First-principles data

When Mo3W5 (10-10) (space group R32, no. 155) (4.1 Å thick layer) is calculated with MACE-MPA-0 (machine-learned potential), the surface formation energy is 2.96 J/m^2.
When bismuth-site lithium (Li_Bi) in Bi2O9Si3 (space group P6_3/m, no. 176) (on 1 of 4 sublattice sites) is calculated with r²SCAN, the ΔE_sub is 2.72 eV.
We ran r²SCAN on NiPt3Si3Ti (space group Cmm2, no. 35) and found that its mean interatomic distance between platinum and its 12 nearest neighbouring atoms is 2.727 Å.
When a neutral niobium vacancy (V_Nb) (next to 4 C and 1 N) in CNNbTi (space group P-6m2, no. 187) (36-site supercell, all Δμ = 0 relative to the elemental phases) is calculated with r²SCAN+SOC, the formation enthalpy is 4.26 eV.
When zinc peroxide (ZnO2) (space group Pa-3, no. 205) is calculated with r²SCAN+SOC, the calculated maximum bandgap in the neighbourhood of the Fermi energy is 2.852 eV and the calculated energy of the lowest unoccupied state relative to the highest occupied state is 2.852 eV. As measured, ZnO2 (Pa-3) has a band gap of 4.6 eV (nanostructure, optical absorption).
When Ga2PdPtZr2 (11-20) (space group P-6m2, no. 187) (6.7 Å thick layer) is calculated with optPBE-vdW (remark: doubtful: it includes the strain energy of another functional's geometry), the surface formation energy is 1.78 J/m^2.
When neutral tellurium on the tungsten site (Te_W) (12-fold site) in a sheet of STeW (supercell of 36 atoms) is calculated with HISS+SOC, the VBM depth below vacuum is 5.04 eV.
When SeTe2Zn3 (10-10) (space group P6_3mc, no. 186) (7.2 Å thick layer) is calculated with HSE06, the CBM depth below vacuum is 3.35 eV.